Calculated properties

Calculations on chromium gallium carbide MAX phase with PBEsol, Reuss's bound at 300 K yield a Reuss-averaged bulk modulus at room temperature (PBEsol) of 182.3 GPa. Experimentally, Cr2GaC (P63/mmc) has a bulk modulus of 188 GPa (powder, synchrotron XRD in a diamond anvil cell to 50 GPa).